Calculated properties

Compound	Symmetry	System	Theory	Remark	Result	observed
GeSi3O8	Cmmm	-	MACE-MPA-0 (machine-learned potential)	-	V/N 8 Å3/atom	-
rocksalt lanthanum monosulfide	Fm-3m, No. 225	-	r2SCAN	-	density of states within about 0.2 eV of the Fermi energy 0.545 states/eV per atom; Fermi velocity averaged over the Fermi surface 7.367 10⁵ m/s	-
Mn2STe	Pm, No. 6	-	PBE	doubtful: the gap is so narrow that the bands may be inverted	electron band mass 6.58 m_e	-
hexagonal diamond (carbon)	-	at 8 GPa	PBEsol+D3	-	calculated minimum direct band gap 4.952 eV	C (diamond) at ambient pressure: smallest direct gap 7.3 eV (E0' transition)
WZ indium phosphide	-	-	AM05	-	lowest optical phonon frequency at Γ (imaginary shown as negative) 52.12 cm^-1	-
Sn2NiCu2Ag3	Pm, No. 6	-0.75% biaxial strain in the (001) plane	PBE	-	maximum distance from Cu to its first-shell neighbors 3.069 angstrom; (001) out-of-plane strain 1.000 %	-
4H-germanium	P63/mmc, No. 194	-2% biaxial strain in the (0001) plane	Tersoff (force field)	-	strain energy E_s 10.81 meV atom⁻¹; direction-averaged in-plane stress σ_ip (positive for tension) -3.945 GPa	-
MoW3O8	P-6m2, No. 187	-	PBEsol	doubtful	average ε_∞ 8.929; zero-frequency electronic refractive index (directional average) 2.988	-
CdO (cadmium oxide)	P4/nmm, No. 129	-	LDA	-	V/N 12 Å3/atom	CdO (Fm-3m): volume 12.94 Å³/atom (diffraction)
CdZnTe2	R3m	-1% biaxial strain in the (0001) plane	LDA	-	m_h* (harmonic average over directions) 0.165 m_e; strain energy E_s 1.694 meV atom⁻¹; direction-averaged in-plane stress σ_ip (positive for tension) -0.911 GPa	-
ZrS2 (zirconium disulfide)	P-3m1, No. 164	-	GW (G₀W₀@LDA)	-	calculated minimum direct band gap 2.426 eV	-
PdRhMn2	P4/mmm, No. 123	-	PET-OMat-S (machine-learned potential)	not the ground state	lowest optical phonon frequency at Γ (imaginary shown as negative) 130.9 cm^-1	-
ZrSc2As2Se2	Pmmm, No. 47	+2% biaxial strain in the (001) plane	r2SCAN	-	density of states within about 0.2 eV of the Fermi energy 0.351 states/eV per atom	-
RuTaSi	Ima2, No. 46	+1% biaxial strain in the (001) plane	r2SCAN	-	V/N 15 Å3/atom	-
wurtzite AlN	P63mc	+2% uniaxial strain along [0001], other dimensions held	PBE0	-	calculated minimum direct band gap 6.162 eV	unstrained AlN (wurtzite, P63mc): band gap 6.2 eV (298 K)
YTaO4 (yttrium tantalate)	Cmmm, No. 65	-	SevenNet-l3i5 (machine-learned potential)	without LO-TO splitting	highest optical phonon frequency at Γ 778 cm^-1	YTaO4 (M fergusonite (monoclinic)): highest zone-centre phonon 825 cm⁻¹ (Raman-active modes only, Raman spectroscopy)